Computed values

crystal; space group; method; result; expt.
triclinic B6O16Si2Sr3; P-1; r2SCAN; "n-type DOS effective mass 0.54 m_0; effective density of states at the conduction band edge at room temperature 9.8e+18 per cm³; gap to the next-higher conduction band 0.42 eV; effective mass of a hole (m*_h) 8.8 m_0; density of states effective mass of holes 11 m_0; hole effective density of states (Nv) at room temperature 9.5e+20 per cm³"; -
Cs2NaNdBr6; Fm-3m; r2SCAN+rVV10; "n-type DOS effective mass 3.9 m_0; effective density of states at the conduction band edge at room temperature 1.9e+20 per cm³; gap to the next-higher conduction band 0.00 eV; effective mass of a hole (m*_h) 1.9 m_0; density of states effective mass of holes 7.3 m_0; hole effective density of states (Nv) at room temperature 4.9e+20 per cm³"; -
Sr2TbPaP4; P2/m; r2SCAN+rVV10; "n-type DOS effective mass 0.50 m_0; effective density of states at the conduction band edge at room temperature 8.8e+18 per cm³; gap to the next-higher conduction band 0.04 eV; effective mass of a hole (m*_h) 0.48 m_0; density of states effective mass of holes 0.65 m_0; hole effective density of states (Nv) at room temperature 1.3e+19 per cm³"; -
rhombohedral Mg2STe; R3m; r2SCAN+rVV10; "n-type DOS effective mass 0.26 m_0; effective density of states at the conduction band edge at room temperature 3.4e+18 per cm³; gap to the next-higher conduction band 2.33 eV; effective mass of a hole (m*_h) 0.95 m_0; density of states effective mass of holes 2.7 m_0; hole effective density of states (Nv) at room temperature 1.1e+20 per cm³"; -
tetragonal FrP3Zn4; P4/mmm; r2SCAN; "n-type DOS effective mass 0.62 m_0; effective density of states at the conduction band edge at room temperature 1.2e+19 per cm³; gap to the next-higher conduction band 1.14 eV; effective mass of a hole (m*_h) 0.74 m_0; density of states effective mass of holes 1.8 m_0; hole effective density of states (Nv) at room temperature 6.3e+19 per cm³"; -
trigonal Mn2Na14O9; P-3; r2SCAN+U; "n-type DOS effective mass 0.21 m_0; effective density of states at the conduction band edge at room temperature 2.4e+18 per cm³; energy offset of the next same-spin conduction band 1.99 eV; spin splitting between the conduction band edges 0.25 eV; effective mass of a hole (m*_h) 39 m_0; density of states effective mass of holes 22 m_0"; -
triclinic C26H29NO6; P1; r2SCAN+rVV10; "n-type DOS effective mass 11 m_0; effective density of states at the conduction band edge at room temperature 9.2e+20 per cm³; gap to the next-higher conduction band 0.10 eV; density of states effective mass of holes 19 m_0; hole effective density of states (Nv) at room temperature 2.1e+21 per cm³; energy separation ΔE to the next valence band 0.38 eV"; -
ZnPtF6; P-31c; r2SCAN; "n-type DOS effective mass 4.2 m_0; effective density of states at the conduction band edge at room temperature 2.2e+20 per cm³; gap to the next-higher conduction band 0.08 eV; effective mass of a hole (m*_h) 7.0 m_0; density of states effective mass of holes 17 m_0; hole effective density of states (Nv) at room temperature 1.7e+21 per cm³"; -
triclinic C16H23N3O6; P1; r2SCAN+rVV10; "n-type DOS effective mass 5.5 m_0; effective density of states at the conduction band edge at room temperature 3.2e+20 per cm³; gap to the next-higher conduction band 0.99 eV; effective mass of a hole (m*_h) 7.7 m_0; density of states effective mass of holes 6.1 m_0; hole effective density of states (Nv) at room temperature 3.7e+20 per cm³"; -
trigonal Br4ClLi5; P3m1; r2SCAN; "n-type DOS effective mass 0.54 m_0; effective density of states at the conduction band edge at room temperature 9.9e+18 per cm³; gap to the next-higher conduction band 0.17 eV; effective mass of a hole (m*_h) 3.0 m_0; density of states effective mass of holes 3.0 m_0; hole effective density of states (Nv) at room temperature 1.3e+20 per cm³"; -
tetragonal BaBr4Mn; I4_1/amd; r2SCAN+U+rVV10; "n-type DOS effective mass 1.1 m_0; effective density of states at the conduction band edge at room temperature 2.9e+19 per cm³; energy offset of the next same-spin conduction band 0.06 eV; effective mass of a hole (m*_h) 4.0 m_0; density of states effective mass of holes 10 m_0; hole effective density of states (Nv) at room temperature 8.5e+20 per cm³"; -
orthorhombic BeKScSe3; Cmcm; r2SCAN; "n-type DOS effective mass 1.1 m_0; effective density of states at the conduction band edge at room temperature 2.9e+19 per cm³; gap to the next-higher conduction band 0.15 eV; effective mass of a hole (m*_h) 0.55 m_0; density of states effective mass of holes 1.1 m_0; hole effective density of states (Nv) at room temperature 2.8e+19 per cm³"; -
antifluorite Mg2Sn; -; r2SCAN; "n-type DOS effective mass 0.62 m_0; effective density of states at the conduction band edge at room temperature 1.2e+19 per cm³; gap to the next-higher conduction band 0.20 eV; effective mass of a hole (m*_h) 0.27 m_0; density of states effective mass of holes 1.3 m_0; hole effective density of states (Nv) at room temperature 3.7e+19 per cm³"; hole mass = 1.3 m_e (density-of-states mass)
Na2MgZnBi2; Ibam; r2SCAN+rVV10; "n-type DOS effective mass 0.36 m_0; effective density of states at the conduction band edge at room temperature 5.5e+18 per cm³; gap to the next-higher conduction band 0.25 eV; effective mass of a hole (m*_h) 0.30 m_0; density of states effective mass of holes 1.3 m_0; hole effective density of states (Nv) at room temperature 3.7e+19 per cm³"; -
tetragonal Cl8LaTl5; I-4; r2SCAN+rVV10; "n-type DOS effective mass 2.6 m_0; effective density of states at the conduction band edge at room temperature 1.1e+20 per cm³; gap to the next-higher conduction band 0.09 eV; effective mass of a hole (m*_h) 1.7 m_0; density of states effective mass of holes 4.9 m_0; hole effective density of states (Nv) at room temperature 2.7e+20 per cm³"; -
tetragonal Eu2GdO6Sb; I4/m; r2SCAN; "n-type DOS effective mass 0.27 m_0; effective density of states at the conduction band edge at room temperature 3.6e+18 per cm³; energy offset of the next same-spin conduction band 0.48 eV; spin splitting between the conduction band edges 0.36 eV; density of states effective mass of holes 39 m_0; hole effective density of states (Nv) at room temperature 6.1e+21 per cm³"; -
orthorhombic C5H6MnN8; Fdd2; r2SCAN+rVV10; "n-type DOS effective mass 8.5 m_0; effective density of states at the conduction band edge at room temperature 6.3e+20 per cm³; energy offset of the next same-spin conduction band 0.03 eV; effective mass of a hole (m*_h) 43 m_0; density of states effective mass of holes 11 m_0; hole effective density of states (Nv) at room temperature 9.1e+20 per cm³"; -
triclinic AuBr6Cu2Tl2; P-1; r2SCAN+rVV10; "n-type DOS effective mass 5.6 m_0; effective density of states at the conduction band edge at room temperature 3.3e+20 per cm³; energy offset of the next same-spin conduction band 1.46 eV; effective mass of a hole (m*_h) 3.9 m_0; density of states effective mass of holes 4.2 m_0; hole effective density of states (Nv) at room temperature 2.2e+20 per cm³"; -
tetragonal Ag4GeO5; I4; r2SCAN; "n-type DOS effective mass 0.52 m_0; effective density of states at the conduction band edge at room temperature 9.4e+18 per cm³; gap to the next-higher conduction band 0.57 eV; effective mass of a hole (m*_h) 1.3 m_0; density of states effective mass of holes 8.3 m_0; hole effective density of states (Nv) at room temperature 6e+20 per cm³"; -
orthorhombic RhSbSe; Pca2_1; r2SCAN; "n-type DOS effective mass 1.8 m_0; effective density of states at the conduction band edge at room temperature 6e+19 per cm³; gap to the next-higher conduction band 0.05 eV; effective mass of a hole (m*_h) 0.44 m_0; density of states effective mass of holes 1.4 m_0; hole effective density of states (Nv) at room temperature 4.1e+19 per cm³"; -
rhombohedral Cs2S8SrU3; R3m; r2SCAN+rVV10; "n-type DOS effective mass 4.7 m_0; effective density of states at the conduction band edge at room temperature 2.6e+20 per cm³; energy offset of the next same-spin conduction band 0.03 eV; spin splitting between the conduction band edges 1.05 eV; effective mass of a hole (m*_h) 7.0 m_0; density of states effective mass of holes 5.8 m_0"; -
monoclinic Cu2O4Sm; C2/c; r2SCAN; "n-type DOS effective mass 1.6 m_0; effective density of states at the conduction band edge at room temperature 5.2e+19 per cm³; energy offset of the next same-spin conduction band 0.46 eV; effective mass of a hole (m*_h) 5.8 m_0; density of states effective mass of holes 8.5 m_0; hole effective density of states (Nv) at room temperature 6.2e+20 per cm³"; -
triclinic FSe; P1; r2SCAN+rVV10; "n-type DOS effective mass 2.2 m_0; effective density of states at the conduction band edge at room temperature 8.3e+19 per cm³; gap to the next-higher conduction band 0.52 eV; effective mass of a hole (m*_h) 1.9 m_0; density of states effective mass of holes 3.1 m_0; hole effective density of states (Nv) at room temperature 1.4e+20 per cm³"; -
monoclinic MnO6Po2; P2_1/c; r2SCAN+U; "n-type DOS effective mass 0.71 m_0; effective density of states at the conduction band edge at room temperature 1.5e+19 per cm³; energy offset of the next same-spin conduction band 0.51 eV; spin splitting between the conduction band edges 0.24 eV; effective mass of a hole (m*_h) 2.7 m_0; density of states effective mass of holes 2.8 m_0"; -